SrLiSb [P-6m2] by AM05 → volume per atom 28.2 Å3/atom [lab value: SrLiSb (Pnma): volume 27.29 Å³/atom (diffraction)]